First-principles data

| Crystal | Symmetry | Case | Method | Remark | Result | experiment |
|---|---|---|---|---|---|---|
| Ca2SCl2 | P-3m1, no. 164 | - | r²SCAN+D3(BJ) | - | lowest optical-branch frequency at the BZ center (negative for an imaginary mode) 94.92 cm^-1; phonon thermal conductivity perpendicular to the c-axis at 300 K 7.622 W m-1 K-1 | - |
| Hf2Ga | I4/mmm, no. 139 | - | DFT (LDA) | - | density of electronic states g(E) within roughly 0.2 eV on either side of the Fermi level 0.475 states/eV per atom; average Fermi velocity 5.032 10⁵ m/s | - |
| calcium telluride | P63/mmc, no. 194 | - | r²SCAN-L | - | atomic volume 32.3 A^3/atom | CaTe (Fm-3m): volume = 31.93 Å³/atom (diffraction) |
| YIn2S3 | P-3m1, no. 164 | - | DFT (PBEsol) | without LO-TO splitting | highest phonon wavenumber at q = 0 (without LO–TO splitting) 253 cm^-1 | - |
| Au3AgZn2 | P4/mmm | - | DFT (PBEsol) | - | density of electronic states g(E) within roughly 0.4 eV on either side of the Fermi level 0.254 states/eV per atom | - |
| cobalt disilicide | Cmce, no. 64 | - | hybrid DFT (HSE06) | - | atomic volume 12.1 A^3/atom | CoSi2 (Fm-3m): volume = 12.87 Å³/atom (diffraction) |
| Na2TlPSe4 | I-42m, no. 121 | under 2 GPa | AK13 | - | ε∞ (isotropic average) 4.623; polarization-averaged long-wavelength refractive index 2.150; birefringence (ne − no) 0.114 | - |
| palladium diantimonide | Pnnm, no. 58 | uniaxial [010] strain of -1.2% | DFT (PBEsol) | without LO-TO splitting | highest phonon wavenumber at q = 0 (without LO–TO splitting) 212 cm^-1 | - |